NbSb2Ta5 (P-4m2, No. 115) was studied in DFT-LDA, where its density of states within about 0.2 eV of the Fermi level equals 0.383 states/eV per atom. CoFe6 (C2/m, No. 12) (-1.5% uniaxial strain along [001], other dimensions held) was studied in GGA-PBE, where its density of states within about 0.2 eV of the Fermi level equals 0.766 states/eV per atom, its spin polarisation near the Fermi level equals 24.09 %, its largest spin moment on one atom equals 2.440 μB and its uniaxial stress, positive in tension equals -5.041 GPa. Within r²SCAN, MoSe4Ta (P-6m2, No. 187) (+2.4% biaxial strain in the (0001) plane) is found to have a density of states within about 0.2 eV of the Fermi level of 0.420 states/eV per atom. Within r²SCAN, Zr2TiTaSi4 (Pmm2) is found to have a density of states within about 0.2 eV of the Fermi level of 0.413 states/eV per atom. Within r2SCAN+rVV10, CRu3 (Cmcm, No. 63) (at 6 GPa) is found to have a density of states within about 0.2 eV of the Fermi level of 0.884 states/eV per atom. full-Heusler Co2FeIn was studied in r²SCAN (remark: doubtful), where its density of states within about 0.2 eV of the Fermi level equals 0.522 states/eV per atom and its spin polarisation near the Fermi level equals -35.86 %. Within WC, NbSe5Ta (I4mm, No. 107) (at 2 GPa) is found to have a density of states within about 0.2 eV of the Fermi level of 0.503 states/eV per atom. In experiments on AuFe (P4/mmm), the ordered moment is 2.5 μB (film, for Fe). Within DFT-LDA, AuFe (R-3m, No. 166) (on the lattice of NiFe) is found to have a density of states within about 0.2 eV of the Fermi level of 0.853 states/eV per atom, a mean Fermi velocity of 4.047 10⁵ m/s, a spin polarisation near the Fermi level of -18.94 % and a largest spin moment on one atom of 1.903 μB. Ge4NiRu (R-3m, No. 166) was studied in LAK, where its density of states within about 0.2 eV of the Fermi level equals 0.391 states/eV per atom. Within GGA-PBE, CoFeP (Amm2, No. 38) is found to have a density of states within about 0.2 eV of the Fermi level of 0.525 states/eV per atom, a spin polarisation near the Fermi level of -66.68 % and a largest spin moment on one atom of 1.974 μB. PbSi4C3Ge2 (R3m) (at 8 GPa) was studied in DFT-LDA, where its density of states within about 0.2 eV of the Fermi level equals 0.132 states/eV per atom. Within MS2, BiGe2InTe5 (P3m1, No. 156) is found to have a density of states within about 0.2 eV of the Fermi level of 0.297 states/eV per atom. Within LAK, C2SiTa (P6_3mc, No. 186) is found to have a density of states within about 0.2 eV of the Fermi level of 0.322 states/eV per atom. As3I3Sb4 (Cm, No. 8) (+3% uniaxial strain along [001]) was studied in DFT-LDA, where its density of states within about 0.2 eV of the Fermi level equals 0.187 states/eV per atom. AlCr2NbS6 (R3, No. 146) was studied in GGA-PBEsol, where its density of states within about 0.2 eV of the Fermi level equals 0.321 states/eV per atom, its spin polarisation near the Fermi level equals -58.64 % and its largest spin moment on one atom equals 2.414 μB. InSb2Tl (P4/mmm, No. 123) (on the lattice of TlInBi2) was studied in r²SCAN, where its density of states within about 0.2 eV of the Fermi level equals 0.423 states/eV per atom and its mean Fermi velocity equals 8.413 10⁵ m/s.